DFT results

Task: estimate the GFN1-xTB (tight binding) result for cubic GaAs (remark: without LO-TO splitting).
Answer: highest Γ-point phonon frequency 212 cm-1
Experiment gives it a highest zone-centre phonon of 268.2 cm⁻¹ (far-infrared ellipsometry).

Task: estimate the EAM (force field) result for tetragonal FeNi<sub>2</sub> (I4/mmm) (remark: without LO-TO splitting).
Answer: highest Γ-point phonon frequency 262 cm-1

Task: estimate the CHGNet 0.3.0 (machine-learned potential) result for delta′-LiAl<sub>3</sub> (+6.75% [001]/[110] shear strain) (remark: without LO-TO splitting).
Answer: highest Γ-point phonon frequency 336 cm-1

Task: estimate the PBEsol result for tetragonal LuTaO<sub>4</sub> (I-4m2) (remark: without LO-TO splitting).
Answer: highest Γ-point phonon frequency 703 cm-1

Task: estimate the PET-OMat-S (machine-learned potential) result for CaZnTe2 (R-3m) (remark: without LO-TO splitting).
Answer: highest Γ-point phonon frequency 184 cm-1

Q: What does r²SCAN give for rhombohedral Al<sub>2</sub>NP (R3m) (uniaxial strain ∥ [1-100]: +0.8%) (remark: without LO-TO splitting)?
A: The highest Γ-point phonon frequency is 657 cm-1.

Task: estimate the PBEsol result for rhombohedral ordered In<sub>0.5</sub>Ga<sub>0.5</sub>N (R-3m) (remark: without LO-TO splitting).
Answer: highest Γ-point phonon frequency 562 cm-1

Q: What does MACE-MPA-0 (machine-learned potential) give for tetragonal CdVO<sub>3</sub> (P4mm) (fixed PbVO<sub>3</sub> cell) (remark: without LO-TO splitting)?
A: The highest Γ-point phonon frequency is 834 cm-1.

Q: What does MACE-MPA-0 (machine-learned potential) give for rhombohedral Hf<sub>4</sub>Zr<sub>3</sub>N<sub>7</sub> (R-3m) (remark: without LO-TO splitting)?
A: The highest Γ-point phonon frequency is 470 cm-1.

Task: estimate the rVV10 result for GeBi4Te7 (P-3m1) (-2.25% uniaxial strain along [1-100]) (remark: without LO-TO splitting).
Answer: highest Γ-point phonon frequency 141 cm-1

Q: What does revPBE give for hcp Co (P6<sub>3</sub>/mmc) (remark: without LO-TO splitting)?
A: The highest Γ-point phonon frequency is 241 cm-1.

Q: What does SevenNet-0 (machine-learned potential) give for MnS (Fm-3m) (remark: without LO-TO splitting)?
A: The highest Γ-point phonon frequency is 159 cm-1.
Experimentally, MnS (rock salt, Fm-3m) has a highest zone-centre phonon of 185 cm⁻¹ (infrared reflectance).

Q: What does PBE give for hexagonal HfN (P6<sub>3</sub>/mmc) (P = 10 GPa) (remark: without LO-TO splitting)?
A: The highest Γ-point phonon frequency is 681 cm-1.

Task: estimate the PBE+D3(BJ) result for tetragonal SnZnO<sub>2</sub> (P4mm) (remark: without LO-TO splitting).
Answer: highest Γ-point phonon frequency 513 cm-1

Q: What does MACE-MPA-0 (machine-learned potential) give for hexagonal Ga<sub>2</sub>AlN<sub>3</sub> (P6<sub>3</sub>mc) (remark: without LO-TO splitting)?
A: The highest Γ-point phonon frequency is 762 cm-1.

Q: What does MACE-MPA-0 (machine-learned potential) give for RuNb2N3 (P-3m1) (remark: without LO-TO splitting)?
A: The highest Γ-point phonon frequency is 403 cm-1.